First-principles data

ScZn₂In (space group P4/mmm, tetragonal)
functional: PET-OMat-S (machine-learned potential)
mean atomic volume: 19 Å³ per atom

ordered Cd₀.₆₂₅Hg₀.₁₂₅Zn₀.₂₅S (space group P3m1, trigonal)
functional: DFT (PBEsol)
mean atomic volume: 23 Å³ per atom

MoNbAl2 (space group P4/mmm)
functional: r2SCAN meta-GGA
mean atomic volume: 16 Å³ per atom

SrCaAgSb (space group F4̄3m, cubic)
functional: r2SCAN meta-GGA
mean atomic volume: 29 Å³ per atom

NiCuTe (space group F-43m), at 5 GPa
functional: HSE06 hybrid DFT
mean atomic volume: 16 Å³ per atom

calcium metaniobate (CaNb₂O₆) (space group C2/m, monoclinic), (001) biaxial strain, ε = -0.5%
functional: HSE06 hybrid DFT
mean atomic volume: 14 Å³ per atom
experiment: unstrained CaNb2O6 (Pbcn): volume = 12.41 Å³/atom (diffraction)

ScCo₂NiC (space group P4/mmm, tetragonal)
functional: DFT (PBEsol)
mean atomic volume: 11 Å³ per atom

CdZnGe2Bi4 (space group I-4)
functional: DFT (PBEsol)
mean atomic volume: 33 Å³ per atom

In₂Ti₂O₇ (space group C2/m, monoclinic)
functional: r²SCAN+D3(BJ)-ATM
mean atomic volume: 14 Å³ per atom

HfRhPtMg (space group I-4m2)
functional: HSE06 hybrid DFT
mean atomic volume: 16 Å³ per atom

Ti₂TaAl (space group Fm3̄m, cubic)
functional: MACE-MPA-0 (machine-learned potential)
mean atomic volume: 16 Å³ per atom

Cu₂CdGeSSe₃ (space group Cm, monoclinic)
functional: BEEF-vdW
mean atomic volume: 24 Å³ per atom

GeSi₂ (space group P3̄m1, trigonal), at 0.5 GPa
functional: MS1
mean atomic volume: 21 Å³ per atom

sodium tetraiodoindate (NaInI₄) (space group I4̄, tetragonal)
functional: DFT-LDA
remark: doubtful: it relaxed to a cell whose proportions differ from the given one's by over 8%
mean atomic volume: 41 Å³ per atom
experiment: NaInI4 (P21/c): volume = 42.34 Å³/atom (diffraction)

ordered Hg₀.₆Zn₀.₄Se₀.₂Te₀.₈ (space group R3m, rhombohedral)
functional: r2SCAN meta-GGA
mean atomic volume: 31 Å³ per atom

CdAlInGeSbAs3 (space group P1)
functional: HSE06 hybrid DFT
mean atomic volume: 27 Å³ per atom

NaLi₂TlI₄ (space group Cmmm, orthorhombic)
functional: r2SCAN meta-GGA
mean atomic volume: 34 Å³ per atom

LuSi₂NbO₈ (space group I4̄, tetragonal)
functional: DFT (PBEsol)
mean atomic volume: 10 Å³ per atom

Li₅Pd (space group P6̄2m, hexagonal)
functional: TPSS
mean atomic volume: 16 Å³ per atom

RbCuO (space group Cmcm, orthorhombic)
functional: MACE-MPA-0 (machine-learned potential)
mean atomic volume: 24 Å³ per atom
experiment: RbCuO (I4/m): volume = 22.12 Å³/atom (diffraction)

GaAl2N3 (space group Imm2), -2% biaxial strain in the (001) plane
functional: PET-MAD-S 1.6+D3(BJ) (machine-learned potential)
mean atomic volume: 10 Å³ per atom

K₂MgH₃F (space group Immm, orthorhombic)
functional: r²SCAN+D4
mean atomic volume: 15 Å³ per atom

BaMg₂AgGe (space group I4mm, tetragonal)
functional: PET-MAD-S 1.6 (machine-learned potential)
mean atomic volume: 25 Å³ per atom

TiAuIn (space group F4̄3m, cubic)
functional: MS0
mean atomic volume: 20 Å³ per atom